Simulation summary

crystal, space group, theory, calculated band gap with spin-orbit coupling [eV], experiment
AuLaSb2, #129, r²SCAN+rVV10, 0.00, "band gap 0 eV (a metal, no gap)"